When Si (diamond type, Fd-3m) is measured, the density is 2.33 g/cm³. We ran DFT-PBE on Si [Pm3̄m] and found that its mass density is 2.873 g/cm³, its avg. NN distance rNN is 2.532 Å, its cell parameter a is 2.532 Å and its ⟨dNN⟩ (Si site, 6-fold coordination) is 2.532 Å. When wurtzite CdTe [P63mc] (-0.8% biaxial strain in the (0001) plane) is calculated with DFT-PBEsol, the strain-induced change in total energy is 1.147 meV per atom and the mean in-plane stress σ∥ (positive = tensile) is -0.607 GPa. When ordered Sc₀.₈₇₅Al₀.₁₂₅N [C2/m] is calculated with SevenNet-0 (machine-learned potential), the atomic volume is 11 Å³ per atom. When WTiSe₂Te₂ [P6̄m2] is calculated with LAK, the mean density of states in a window of roughly ±0.2 eV centred on EF is 0.277 states/eV per atom. We ran DFT-PBEsol on CoRu [P4/mmm] and found that its atomic volume is 12 Å³ per atom. When Sr2HfTiO6 [Fm-3m] (-3.6% uniaxial strain along [001]) is calculated with DFT-PBE, the mass density is 6.360 g/cm³, the avg. NN distance rNN is 2.130 Å, the shortest Ti–X distance (X in the first shell) is 1.886 Å, the longest Ti bond length in the first coordination shell is 1.994 Å and the average Poisson strain is 0.819 %. We ran DFT-PBEsol on GaAlNP [P3m1] (-2% uniaxial strain along [11-20]) and found that its softest optical mode frequency at q = 0 (negative if unstable) is 108.2 cm-1. In experiments on YTaO4 (M' monoclinic, P2/c), the formation enthalpy is -2067 kJ/mol (powder, 298 K, oxide melt solution calorimetry with literature oxide enthalpies). When yttrium tantalum oxide (YTaO₄) [P4̄m2] is calculated with DFT (r2SCAN) (remark: doubtful: it includes the strain energy of another functional's geometry), the E_form is -3.4 eV atom⁻¹.